DFT results

crystal  symmetry  functional  r²SCAN energy gap with spin-orbit interaction [eV]  lab value
LaLuS3  Cmcm  r2SCAN + SOC  1.06  -
Cs5AsSe4F2  Amm2  r2SCAN + SOC  1.62  -
Hf7SiO16  P-1  r2SCAN + SOC  4.98  -
LiZn2InTe4  I-42m  r2SCAN + SOC  1.60  -
AuIn5Te8  C2  r2SCAN + SOC  0.26  AuIn5Te8 (alloy, P-42c): band gap = 0.77 eV (UV-vis absorption)
Pb2ZnTeO6  C2/m  r2SCAN + SOC  2.02  -
SrTcN3  C2/c  r2SCAN + SOC  1.90  -
LuAgOTe  P4/nmm  r2SCAN + SOC  1.36  -